Computed values

FeIn8(PF6)7F6 (P1, #1)
functional: r2SCAN
bulk modulus: 13 GPa

Pd5Au7 (C2/m, #12)
functional: r²SCAN+rVV10
bulk modulus: 180 GPa

Bi3AuO6 (P2/m, #10)
functional: r2SCAN
bulk modulus: 89 GPa

Ta2AlC MAX phase
functional: PBEsol
bulk modulus: 205 GPa
experimental value: bulk modulus = 251 GPa (MAX phase)

InAl2N3 (P6_3mc, #186)
functional: r²SCAN+rVV10
bulk modulus: 183 GPa

TiNbAs (Pnma, #62)
functional: r2SCAN
bulk modulus: 174 GPa

Mg3FeO4 (C2/m, #12)
functional: r²SCAN+U
bulk modulus: 161 GPa
experimental value: Mg0.75Fe0.25O (alloy, Fm-3m): bulk modulus = 160 GPa (300 K, spin-crossover EOS refit)

Zr2Se (Pnnm, #58)
functional: r²SCAN+rVV10
bulk modulus: 129 GPa

Y7Mn8SbTe8O48 (P-1, #2)
functional: r²SCAN+U
bulk modulus: 150 GPa

NbW5 (Cmmm, #65)
functional: r2SCAN
bulk modulus: 294 GPa

calcium ferrite-type NaV2O4
functional: r2SCAN
bulk modulus: 168 GPa

Rh4ZnAl3 (Pmmm)
functional: r2SCAN
bulk modulus: 211 GPa